Computed values

When Ge2N2O [Cmc21] is calculated with DFT-PBE, the lattice parameter a is 9.460 Å, the unit-cell edge length b is 5.849 Å and the unit cell dimension c is 5.193 Å. In experiments on Ge2N2O (Cmc21), a = 9.312, b = 5.755, c = 5.105 Å (time-of-flight neutron diffraction, on the paper's own axes).

When TaNbP2 [Cm] is calculated with PET-OMat-S (machine-learned potential), the Hill-averaged shear modulus GH is 112.1 GPa, the aggregate Young's modulus Y (VRH) is 282.7 GPa, the Hill-averaged Poisson ratio is 0.262, the speed of sound (longitudinal, polycrystalline) is 6.319 km s⁻¹, the transverse acoustic velocity vT in polycrystalline form is 3.591 km s⁻¹ and the θD from elastic constants is 471.3 K.

We ran DFT (LDA) on SrPd5 [P6/mmm] and found that its lattice parameter a is 5.309 Å and its unit cell dimension c is 4.317 Å. In the lab, it shows a = 5.383, c = 4.392 Å (diffraction).

We ran DFT-PBEsol on the neutral Cu vacancy (site 1 of 3) in AuCu₂Sn₃ [P-1, No. 2] (calculated in a cell of 24 atoms) and found that its average outward displacement of the defect's nearest neighbors is -0.056 Å and its max. displacement of host atoms is 0.086 Å.

When Ti4Fe5CoGa2 [Amm2] is calculated with DFT (LDA) (remark: doubtful: it includes the strain energy of another functional's geometry), the ΔE_mix vs. P63/mmc Ti₂Fe₃Ga and P63/mmc Ti₂Co₃Ga is 12.94 meV per atom.

When substitutional As on the Si site in TiPtSi [Pnma, No. 62] (12.5% As doping) is calculated with DFT-r2SCAN, the theoretical E_LUMO − E_HOMO is 0.000 eV.

When the (010) surface plane of CrF₂ (chromium(II) fluoride) [P2₁/c, No. 14] (slab thickness = 9.3 Å) is calculated with DFT-HSE06, the largest local magnetic moment (spin contribution) is 3.765 Bohr magnetons.

We ran DFT (LDA) on a neutral Hf vacancy in Hf2InC MAX phase [P63/mmc] (32-atom cell, from the pure elements) (remark: doubtful: it includes the strain energy of another functional's geometry) and found that its E_f is 5.65 eV.

When a free-standing 2D crystal of MoSTe [P-3m1, No. 164] (1-layer) is calculated with optB88-vdW (remark: doubtful), the valence band maximum below the vacuum level is 4.55 eV.

When Cd₈TeS₃Se₄ [R3m, No. 160] is calculated with DFT-PBEsol, the formation enthalpy is -0.54 eV/atom.

We ran DFT-PBEsol on Hg₃S₂Se [Cm, No. 8] and found that its formation enthalpy is -0.20 eV/atom.

We ran DFT-PBE on B2 ruthenium monosilicide (110) (slab thickness = 12.4 Å) (remark: doubtful: it includes the strain energy of another functional's geometry) and found that its specific surface energy is 1.58 J/m².